Calculated properties

r²SCAN gives LiBa3Zr5Nb3O21 (Cmc21) a magnetic moment per atom of 0.00 Bohr magnetons per atom.

Experimentally, SrIrO3 (orthorhombic perovskite, Pnma) has a work function of 5.3 eV (film, XPS secondary electron cut-off). r²SCAN gives the (120) surface of perovskite SrIrO3 (No. 62) a WF of 4.63 eV.

r²SCAN predicts that Mg2NbN3 (C2/c) has a volume of 12.3 Å^3/atom.

r²SCAN+U gives Egyptian blue (CaCuSi4O10) an E_f of -2.90 eV/atom.

Experimentally, ZnSiP2 (I-42d) has a bulk modulus of 97.5 GPa (powder). r²SCAN predicts that ZnSiP2 (No. 115) has a bulk modulus B0 of 94 GPa.

anisotropic Eliashberg theory in r²SCAN gives Ta4N5 (I4/m) a Tc (anisotropic Eliashberg, r2SCAN) of 12.3 K.

Boltzmann equation in r²SCAN+rVV10 gives CdGa4Bi4S (No. 160) a r2SCAN+vdW average phonon linewidth-to-frequency ratio at 300 K of 1.7 %.

r²SCAN+rVV10 gives RbGe3As3 (No. 62) a magnetic moment per atom of 0.00 Bohr magnetons per atom.

HSE06 gives CdAl4Sb4S (No. 82) a calculated lowest direct bandgap of 1.71 eV.

HSE06 predicts that GeSb12O20 (No. 197) has a calculated band gap of 3.32 eV.

r²SCAN with the gap of HSE06, with independent particles predicts that Si2BP (No. 122) has an optical constant k of the film at 193 nm of 3.30 and a 193 nm refractive index (RI) of the film of 2.11.

When AlAs (F-43m) is measured, the refractive index is 3.1 (at 676.6 nm). r²SCAN, of the electrons alone, at long wavelengths gives cubic AlAs a birefringence magnitude of 0.000 and a RI of 2.864.